Crystal	Symmetry	System	lab value	Theory	Remark	Result
RbScGeBr2Cl4	C2	-	-	vdW-DF-cx	doubtful	hole conductivity effective mass (directional harmonic mean) 3.011 m0
Y4Rh4Pb3Si	I4mm	-	-	PET-OMat-S (machine-learned potential)	-	Hill-averaged shear modulus GH 38.26 GPa; isotropic Young's modulus in the Voigt–Reuss–Hill (VRH) scheme 98.09 GPa; largest normal-mode wavenumber at the simulation cell's Brillouin-zone center 281.2 cm⁻¹; enthalpy of mixing ΔH_mix from the P4/nmm end members YRhSi and YRhPb 37.72 meV/atom; Poisson's ratio (Hill) 0.282; longitudinal sound velocity vl (polycrystalline) 3.799 km/s
Ca2SiO4 (calcium orthosilicate)	P2_1/m	-	-	B1WC	-	calculated E_gap 5.7 eV
ZrNi2Si2	I4/mmm	-0.75% biaxial strain in the (110) plane	unstrained ZrNi2Si2 (I4/mmm): volume 13.61 Å³/atom (diffraction)	r2SCAN+rVV10	-	volume 13 Å³/atom
Pb4GeSe3Te2	R3m	-	-	GFN1-xTB (tight binding)	-	volume 27 Å³/atom
TaPdS2	R-3m	-	-	PET-OMat-S (machine-learned potential)	-	elastic stiffness coefficient c44 18.11 GPa; Poisson's ratio (Hill) 0.339; longitudinal sound velocity vl (polycrystalline) 4.256 km/s; speed of sound (shear waves, polycrystal) 2.103 km/s; θD from elastic constants 267.7 K
Ti2W5	R-3m	-	-	PET-OMAD-S (machine-learned potential)	-	Hill-averaged shear modulus GH 69.04 GPa; isotropic Young's modulus in the Voigt–Reuss–Hill (VRH) scheme 188.0 GPa; elastic stiffness coefficient c11 319.0 GPa; elastic stiffness coefficient c12 184.4 GPa; elastic stiffness coefficient c13 173.7 GPa; elastic stiffness coefficient c33 336.8 GPa
In2Ga2Sb3As	C2	-	-	optB88-vdW	doubtful: it includes the strain energy of another functional's geometry	enthalpy of mixing ΔH_mix from the I-42d end members InGaAs2 and InGaSb2 10.25 meV/atom